DFT results

Compound & Space group & Case & measured & Theory & Remark & Result \\
\hline
Al3Au3Ni2 & #99 & - & - & r2SCAN & - & density of states within about 0.2 eV of the Fermi level 0.348 states/eV per atom \\
GeSi7Ti4 & #5 & - & - & r2SCAN & - & volume 14 Å³/atom \\
Na2NbO6Ta & #146 & uniaxial strain ε = -0.75% along [0001] & - & PBE & - & lattice constant a 5.558 Å; lattice constant c 13.72 Å; density 5.646 g/cm³; mean distance to the nearest neighbour 2.027 Å; longest distance from Na to its first shell of neighbours 2.610 Å; mean transverse strain 0.174 % \\
Se4SnV & - & freestanding sheet, in-plane uniaxial ε = -1%, ⊥ shortest lattice translation & - & PBE & doubtful & magnetic moment 0.1 μB/atom \\
HfMoO5 & Amm2 & - & - & PBE & - & volume 14 Å³/atom \\
AuAlOSe & R3m & - & - & PBE+D3(BJ) & - & density 7.954 g/cm³; mean distance to the nearest neighbour 2.302 Å; lattice constant a 2.914 Å; lattice constant c 27.16 Å; mean distance from the Au site to its 3 nearest neighbours 2.914 Å \\
O7Sc3Ta & #20 & +2% (001) biaxial strain & - & PBE & - & longest distance from Ta to its first shell of neighbours 2.072 Å; strain normal to the (001) plane -1.283 % \\
Hf3Zr & #25 & pressure: 0.5 GPa & - & PBEsol & - & volume 22 Å³/atom \\
PtSi4Ti2Zr & #6 & uniaxial strain ε = +3% along [010] & - & PBE & - & longest distance from Zr to its first shell of neighbours 2.720 Å; mean transverse strain -1.212 % \\
TiNiGeSi & Pm & +3% uniaxial strain along [100] & - & PBE & - & volume 15 Å³/atom \\
W3GeSi5 & Cm & +4.5% shear strain between [001] and [010] & - & rSCAN & doubtful & density of states within about 0.2 eV of the Fermi level 0.086 states/eV per atom \\
Ag2Nb3S6Te & #38 & +3% (001) biaxial strain & - & r2SCAN & - & longest distance from Ag to its first shell of neighbours 2.667 Å; strain normal to the (001) plane -1.649 % \\
4H-Ge & - & - & Ge (Fd-3m): volume 22.63 Å³/atom (diffraction) & LDA & - & volume 22 Å³/atom \\
cristobalite-type AsBO4 & - & - & a = 4.458, c = 6.796 Å, density 3.64 g/cm³ (tetragonal, 298 K) & PBEsol & - & lattice constant a 4.523 Å; lattice constant c 6.809 Å; density 3.569 g/cm³; mean distance to the nearest neighbour 1.513 Å \\
wurtzite CGe & #186 & initial structure: wurtzite & - & r2SCAN+rVV10 & - & calculated band gap 2.6 eV \\
Al4AsP3 & #8 & uniaxial strain ε = -1.2% along [010] & - & revPBE & - & electron effective mass 0.33 m_e \\
ZrTi2GeO8 & Cm & - & - & PBE & doubtful & electron effective mass 0.99 m_e \\
CoHfNiSi2 & #119 & - & - & revTPSS & - & density of states within about 0.2 eV of the Fermi level 0.729 states/eV per atom \\
anatase-type ZrO2 & I41/amd & - & ZrO2 (phase not stated): band gap 5.8 eV (indirect) & PBE0 & - & calculated band gap 6.3 eV \\
GaAl6BN8 & P-42m & - & - & PET-OMAD-S (machine-learned potential) & - & formation energy -1.3 eV/atom \\
HfN2Ti & #123 & +1% (001) biaxial strain & - & PET-OMAD-S (machine-learned potential) & - & volume 11 Å³/atom \\
CSi & #194 & - & - & non-SCC DFTB (tight binding) & - & energy relative to the P63mc (form 1) structure 1117 meV/atom \\
HgZn2SeTe2 & P3m1 & - & - & PBEsol & - & bulk modulus 51 GPa \\
Pb2S6ScTa & #12 & - & - & PBE & - & density 5.971 g/cm³; mean distance to the nearest neighbour 2.556 Å; lattice constant a 11.79 Å; lattice constant b 6.922 Å; lattice constant c 6.983 Å; β of the conventional cell 125.7 ° \\